Calculated properties

crystal  symmetry  method  remark  result  lab value
SrGeO3  R-3  r2SCAN  -  formation energy per atom -2.35 eV/atom  -
Sr4VMoO8  C2/m, #12  r2SCAN+U  -  energy above the hull (EAH) 0.0 meV/atom; ρ 5.38 g/cc  -
Mg3HfZr3  P6_3/m, #176  r2SCAN  -  Hf quadrupolar coupling magnitude 533 MHz; highest ν_NQR(Hf) 114 MHz; Zr-site V_zz -5.06 ×10²¹ V/m²; η of the EFG at Zr 0.63; Zr quadrupolar coupling magnitude 21.5 MHz; highest ν_NQR(Zr) 6.06 MHz  -
HfSb  P213  r2SCAN  -  11 component of the elastic stiffness tensor in Voigt notation 226 GPa; 12 component of the elastic stiffness tensor in Voigt notation 62.9 GPa; 44 component of the elastic stiffness tensor in Voigt notation 48.0 GPa  -
CaEu(OH)2Br2  P3m1  r2SCAN shifted to the HSE06 gap  -  n(E ⊥ c) at 589 nm 1.84; real part of the refractive index for E ∥ c at 589 nm 1.81  -
ScNi2Al  Fm-3m  r2SCAN  -  orbital-resolved DOS at E_F for Sc 3d (eV⁻¹ per Sc atom) 0.42; orbital-resolved DOS at E_F for Ni 3d (eV⁻¹ per Ni atom) 0.56; orbital-resolved DOS at E_F for Al 3p (eV⁻¹ per Al atom) 0.39  -
TlCuMnS3  P2_1/m, #11  r2SCAN  -  E_F-referenced center of mass of the occupied Mn 3d partial DOS -3.67 eV; 3p orbital population per S atom (occupied states) 4.7; E_F-referenced center of mass of the occupied S 3p partial DOS -3.46 eV  -
Ce3InS6  P2_12_12, #18  r2SCAN  -  mean Bader atomic volume of cerium 19.8 Å3; mean Bader atomic volume of indium 15.3 Å3; mean Bader atomic volume of sulfur 26.6 Å3  -
LaNiSn  Pnma, #62  r2SCAN  -  mean Bader atomic volume of lanthanum 23.0 Å3; mean Bader atomic volume of nickel 18.0 Å3; mean Bader atomic volume of tin 26.3 Å3  -
Zn5In  P4/mmm  r2SCAN  -  imaginary part of the dielectric constant due to interband transitions at 0.5 eV 129; imaginary part of the dielectric constant due to interband transitions at 0.75 eV 99; imaginary part of the dielectric constant due to interband transitions at 1 eV 33; imaginary part of the dielectric constant due to interband transitions at 1.25 eV 17; imaginary part of the dielectric constant due to interband transitions at 1.5 eV 11; imaginary part of the dielectric constant due to interband transitions at 2 eV 19  -
Mg6Pd2Pt  P-3m1, #164  r2SCAN  -  Pd-site V_zz -1.89 ×10²¹ V/m²; η of the EFG at Pd 0.00; Pd quadrupolar coupling magnitude 30.1 MHz; highest ν_NQR(Pd) 9.04 MHz  -
U2Ni2In  P4/mbm, #127  r2SCAN  -  magnetic moment 0.00 Bohr magnetons per atom  -
Ca(BC4N4)2·3H2O  P-1, #2  r2SCAN+rVV10  -  effective density of states at the valence band edge at 300 K 1.8e+21 cm^-3; energy spacing of the two uppermost valence bands 0.01 eV  -
CuTi4N3  P63/mmc  r2SCAN  -  V/N 10.9 Å³/atom  -
Rh3Pt12Zn  P4/mmm, #123  r2SCAN  -  calculated E_gap with SO coupling 0.00 eV  -
TbAl3(BO3)4  R32  r2SCAN  -  Al-site V_zz -0.33 ×10²¹ V/m²; η of the EFG at Al 0.64; Al quadrupolar coupling magnitude 1.17 MHz; highest ν_NQR(Al) 0.328 MHz  -
RhCu3Al6  Pnnm, #58  r2SCAN  -  imaginary part of the dielectric constant due to interband transitions at 3 eV 16; imaginary part of the dielectric constant due to interband transitions at 5 eV 7.4  -
KLi6RhO6  R-3m, #166  HSE06  -  calculated direct gap E_g^dir 1.40 eV  -
Sc6C2AsS3  C2/m  r2SCAN  -  shear modulus 82.5 GPa; modulus of elasticity 199 GPa; lateral contraction ratio ν 0.21; ρ 3.87 g/cc; bulk modulus (K) 113 GPa; universal anisotropy 0.08  -
gallium(III) fluoride  Fd-3m, #227  r2SCAN  -  shear modulus 45.6 GPa; modulus of elasticity 112 GPa; lateral contraction ratio ν 0.23; ρ 3.31 g/cc; bulk modulus (K) 70.2 GPa; universal anisotropy 0.15  GaF3 (R-3c): bulk modulus = 28 GPa (powder, angle-dispersive X-ray diffraction up to 10 GPa); GaF3 (rhombohedral, R-3c): density = 4.47 g/cm³
ZrVP  Pnma, #62  r2SCAN  metallic, and in good metals electrons carry most of the heat  κ_e (Wiedemann–Franz, 300 K) 17 W m-1 K-1; Pugh ratio (K/G) 1.62; longitudinal wave speed c_L 7.35 km s⁻¹; transverse wave speed c_T 4.28 km s⁻¹; mean sound speed 4.75 km s⁻¹; Debye temperature T_D 569 K; minimum phonon thermal conductivity 1.4 W m-1 K-1  -
La4Ce3TbN8  R-3m  r2SCAN  -  M_tot (excl. Tb 4f) 1.62 μB per formula unit; magnetisation without the terbium 4f contribution 0.069 T; percentage spin polarisation at E_F without the 4f moments of Tb 63  -
FeIr4Ga3  P4/mmm, #123  r2SCAN  -  3d orbital population per Fe atom (occupied states) 6.4; E_F-referenced center of mass of the occupied Fe 3d partial DOS -4.46 eV; 5d orbital population per Ir atom (occupied states) 8.1; E_F-referenced center of mass of the occupied Ir 5d partial DOS -3.83 eV; 4s orbital population per Ga atom (occupied states) 1.0; E_F-referenced center of mass of the occupied Ga 4s partial DOS -8.93 eV  -
Lu6WO12  R-3, #148  GW (G0W0 from r2SCAN)  -  calculated band gap E_g 4.93 eV  -
La5IrIn2  Pbam  r2SCAN  -  ratio of absorption cross-section to particle volume for a small sphere suspended in water at wavelengths of 400 to 700 nm 22 μm²/μm³; ratio of absorption cross-section to particle volume for a small sphere suspended in water at wavelengths of 700 to 1350 nm 6.1 μm²/μm³  -
MnPtCuGa  F-43m, #216  r2SCAN  -  magnitude of the Mn spin magnetic moment with spin-orbit coupling 3.90 μB; net spin moment with SOC 4.07 μB per formula unit  -
La5Rh2O12  C2/m, #12  HSE06  -  calculated direct gap E_g^dir 0.72 eV  -
C8H8BrN3O2S  P-1  r2SCAN+rVV10  -  2p orbital population per C atom (occupied states) 2.5; VBM-referenced center of mass of the occupied C 2p partial DOS -5.40 eV; 1s orbital population per H atom (occupied states) 0.6; VBM-referenced center of mass of the occupied H 1s partial DOS -7.40 eV; 2p orbital population per O atom (occupied states) 4.7; VBM-referenced center of mass of the occupied O 2p partial DOS -4.30 eV  -
C10H7Br5O  P-1  r2SCAN+rVV10 shifted to the HSE06 gap  -  threshold energy for direct absorption of 1 per micrometer 4.27 eV; calculated optical absorption onset relative to E_g 0.10 eV; threshold energy for direct absorption of 10 per micrometer 4.33 eV; linear absorption coefficient (direct transitions, 589 nm) 0.00 per μm; theoretical maximum power conversion efficiency of a 0.5 μm thick solar cell from direct absorption 0.0 %  -
Sc6GaSn2  P-62m  r2SCAN  -  5s orbital population per Sn atom (occupied states) 1.4; E_F-referenced center of mass of the occupied Sn 5s partial DOS -7.65 eV; 5p orbital population per Sn atom (occupied states) 3.5; E_F-referenced center of mass of the occupied Sn 5p partial DOS -2.27 eV  -
NaNpI6  R-3, #148  r2SCAN+U  -  formation energy per atom -0.95 eV/atom  -
C16H18N4O2  P-1, #2  r2SCAN+rVV10  -  m_e* 4.80 m0  -